Simulation summary

Calculations on triclinic KW2SbO8 in P1 with r2SCAN+rVV10 yield a formation energy of -2.2 eV per atom. Calculations on In2AsP in Pna21 with HSE06 yield a calculated band gap of 0.9 eV. With HSE06, we obtain for Ra2HfO4 in I4/mmm a volume of 18 Å³ per atom. Calculations on cubic strontium pyrotantalate in Fd-3m with PBE0 yield a net magnetic moment of 0.0 μB per atom. With r2SCAN, we obtain for tetragonal Zr2N in P4_2/mnm (spin-orbit: if heavy) a phonon-limited resistivity at 300 K along the best direction in r2SCAN, with any correction for spin-orbit coupling of 15.67 μΩ cm, a ratio of the highest to the lowest resistivity by direction in r2SCAN, with any correction for spin-orbit coupling of 2.82, a phonon-limited resistivity at 77 K by Ziman's formula in r2SCAN, with any correction for spin-orbit coupling of 2.71 μΩ cm, a rise of the phonon-limited resistivity with temperature at 300 K in r2SCAN, with any correction for spin-orbit coupling of 0.420 % per K, a Drude lifetime of the electrons at 300 K in r2SCAN, with any correction for spin-orbit coupling of 11.2 fs and a plasma energy in r2SCAN, with any correction for spin-orbit coupling of 3.98 eV. With r2SCAN, we obtain for AlHfBO5 in P-1 a formation energy of -3.2 eV per atom. With r2SCAN+D3, we obtain for rhombohedral BiZrTe3 in R3m (remark: the magnetic order is undecided) a net magnetic moment of 0.1 μB per atom. Calculations on monoclinic TaW2GeSi5 in C2 with r2SCAN (remark: with spin-orbit coupling) yield an energy above competing phases of 114 meV/atom. With r2SCAN, we obtain for Ca2AgO3 in C2/c a bulk modulus of 112 GPa. With Boltzmann equation in PET-MAD, on a structure that the potential relaxed and DFT didn't, with Ga's mass set to 92.9, we obtain for monoclinic GaAlO3 in C2/m (temperature: 300, mass of: Ga, mass: 92.9) a mean lattice thermal conductivity at 300 K by the Boltzmann equation in a learned potential, with one element's mass changed of 18.07 W/(m K), a lattice thermal conductivity in its best direction at 300 K by the Boltzmann equation in a learned potential, with one element's mass changed of 22.93 W/(m K), a lattice thermal conductivity in its worst direction at 300 K by the Boltzmann equation in a learned potential, with one element's mass changed of 12.22 W/(m K), a ratio of the best direction's lattice thermal conductivity to the worst's at 300 K by the Boltzmann equation in a learned potential, with one element's mass changed of 1.88, a mean lattice thermal conductivity with one isotope of each element at 300 K by the Boltzmann equation in a learned potential, with one element's mass changed of 18.22 W/(m K) and a mean width of the phonons, as a share of their frequency, at 300 K by the Boltzmann equation in a learned potential, with one element's mass changed of 1.39 %. Calculations on triclinic Na6Cu3Ti2GeO12 in P-1 with r2SCAN+U yield a formation energy of -2.0 eV per atom. With r2SCAN, we obtain for TlCuCd2Sb2Se2S4 in Pmn21 a bulk modulus of 12 GPa. Calculations on the (001) surface of tetragonal scandium monotelluride in P4/nmm with r2SCAN+rVV10 yield a surface energy of 0.3 J/m². Calculations on tetragonal CuInGe2N4 in I-4 with r2SCAN+rVV10 yield a net magnetic moment of 0.0 μB per atom. With r2SCAN+rVV10, we obtain for rhombohedral PbHg3Ti4O12 in R-3 a volume of 12 Å³ per atom. Calculations on orthorhombic stannous tungstate in Pnna with r2SCAN+U with independent particles and r2SCAN+U's gap yield a spread of the onset of absorption between polarisations of 0.41 eV, an electronic permittivity by independent particles of 6.70, an absorption coefficient at 589 nm of 0.75 per μm and a limiting solar efficiency of a film 30 nm thick of 7.8 %. Calculations on HfO2 in I4/m with PBE0 yield a calculated least direct gap of 7.04 eV, a density of 6.88 g/cm³ and an energy above competing phases of 218 meV/atom. Measurements on HfO2 (monoclinic, P21/c) find a smallest direct gap of 5.61 eV (powder, 300 K, diffuse reflectance). Measurements on HfO2 (phase not stated) find a density of 10.2 g/cm³. With strained cells' levels (r2SCAN, without spin-orbit coupling), we obtain for BaLa2ZnS5 in I4/mcm an electrons' deformation potential of 2.4 eV. Calculations on rhombohedral TaSe in R-3m with rev-vdW-DF2 yield a formation energy of -0.6 eV per atom. With HSE06, we obtain for rhombohedral LiAg3Sc4S8 in R-3m a calculated band gap of 2.2 eV. With r2SCAN, we obtain for the (10-10) surface of trigonal TiSi15C16 in P3m1 (remark: may be polar) a surface energy of 2.9 J/m². With r2SCAN, we obtain for orthorhombic FeNiPtCu in Pmmm a formation energy of -0.2 eV per atom. Calculations on Li5Sc4TiIr4InSn5 in I-4 with r2SCANh yield a formation energy of -0.8 eV per atom. Calculations on Cu4Si2SeS5 in P1 with r2SCAN yield a shear modulus of 38 GPa and a Young's modulus of 99 GPa. Calculations on orthorhombic Na3VOS3 in Cmc2_1 with HSE06 yield a net magnetic moment of 0.0 μB per atom. With r2SCAN+rVV10, we obtain for Sr2PaP3 in Immm a static dielectric constant of 46. Calculations on monoclinic SrPbDyTaO6 in P2_1/c (temperature: 300) with HSE06 yield a lattice thermal conductivity in its best direction at 300 K by the Boltzmann equation in HSE06 of 1.51 W/(m K), a mean lattice thermal conductivity with one isotope of each element at 300 K by the Boltzmann equation in HSE06 of 1.39 W/(m K), a share of the heat-carrying phonons' scattering that is by four-phonon collisions at 300 K by the Boltzmann equation in HSE06 of 10.6 %, a free path beyond which half of the heat is carried at 300 K by the Boltzmann equation in HSE06 of 14.6 nm, a lattice thermal conductivity along a at 300 K by the Boltzmann equation in HSE06 of 1.36 W/(m K) and a lattice thermal conductivity along b at 300 K by the Boltzmann equation in HSE06 of 1.36 W/(m K). Calculations on the (0001) surface of hexagonal tantalum digermanide in P6_222 with r2SCAN yield a work function of 4.4 eV. Calculations on monoclinic SrCa3Al2Ge2O12 in Pm with r2SCAN+rVV10 yield a calculated band gap of 0.0 eV. With r2SCAN, we obtain for tetragonal ScTiN2 in P4/mmm a formation energy of -2.0 eV per atom. With r2SCAN, we obtain for tetragonal Pd2Cu3 in I4/mmm a calculated band gap of 0.0 eV. Calculations on Nd2InN3 in Pnma with r2SCAN yield a shear modulus of 71 GPa and a Young's modulus of 181 GPa.